DFT results

1. trigonal BaFeTeO6 [P312]: DFT (r2SCAN) (remark: doubtful: the run may have ended in a false, metastable or unconverged electronic or spin state) largest local spin magnetic moment μ_spin 3.419 μB
2. trigonal Ba3Ti2MnO9 [P-3m1]: PBEsol+U largest local spin magnetic moment μ_spin 3.015 μB
3. grattarolaite (Fe3PO7) [R3m]: mBJ (remark: not the ground state) largest local spin magnetic moment μ_spin 4.189 μB; vs expt.: ordered moment 4.3 μB (rhombohedral, non-centrosymmetric, powder, for Fe)
4. orthorhombic CoCrO4(110) [Cmcm], 13.4 Å thick: DFT-PBEsol (remark: doubtful: two programs disagree under PBEsol) largest local spin magnetic moment μ_spin 0.953 μB